Simulation summary

## cubic perovskite caesium cadmium fluoride (Pm-3m, no. 221)
GW (G₀W₀@PBE) results
computed minimum direct band gap: 7.011 eV

## GeGaSb3Te7 (P3m1, no. 156)
WC results
density of states within about 0.4 eV of the Fermi energy: 0.284 states/eV per atom

## Mn3S4 (Fd-3m, no. 227)
PET-OMat-S (machine-learned potential) results
remark: not the ground state
min. optical phonon freq. at Γ (imag. as negative): 100.8 1/cm

## rock-salt SrS (Fm-3m), at 3 GPa
LDA results
harmonic mean of the directional hole effective masses: 0.487 m_e

## tricopper germanide (Cu3Ge) (P-6m2, no. 187)
MACE-MPA-0 (machine-learned potential) results
E_f: 0.13 eV per atom

## Sb4SeTe5 (C2/m, no. 12)
PET-MAD-S 1.6+D3(BJ) (machine-learned potential) results
bulk modulus B0: 30 GPa

## YLuO3 (P3m1, no. 156)
AM05 results
θD^el: 342.7 K

## Gd2Pt6Al2P (Amm2, no. 38)
PBE+U results
cell parameter a: 3.954 angstrom
cell parameter along the b axis: 17.91 angstrom
c-axis lattice parameter: 5.552 angstrom

## B2 RhAl (Pm-3m)
r²SCAN results
remark: doubtful
mean Fermi velocity ⟨vF⟩: 5.615 10⁵ m/s

## aluminium antimonide (AlSb) (F-43m, no. 216), biaxial ε∥ = -1.2%, (111) plane
GGA-PBEsol results
remark: without LO-TO splitting
highest phonon wavenumber at q = 0 (without LO–TO splitting): 319 1/cm
expt.: unstrained AlSb (F-43m): highest zone-centre phonon 319 cm⁻¹ (infrared reststrahlen reflectivity)

## SnZnSe2 (P4mm, no. 99)
vdW-DF-cx results
min. optical phonon freq. at Γ (imag. as negative): 40.89 1/cm

## NaAuTe (P63/mmc, no. 194)
GGA-PBEsol results
remark: without LO-TO splitting
highest phonon wavenumber at q = 0 (without LO–TO splitting): 152 1/cm